CdMgSe2O8 [C2/m] was studied in MACE-MPA-0 (machine-learned potential), where its atomic volume equals 14 Å3/atom.
When Ag2Se (P212121) is measured, the volume is 19.80 Å³/atom (diffraction). Within DFT-LDA, Ag2Se [Fm-3m] is found to have an atomic volume of 20 Å3/atom.
In experiments on Li2Se (Fm-3m), the volume is 18.05 Å³/atom (diffraction). antifluorite Li2Se [Fm-3m] was studied in DFT (PBE), where its atomic volume equals 18 Å3/atom.
CdZnSeS [Pm] was studied in Stillinger-Weber (force field), where its atomic volume equals 24 Å3/atom.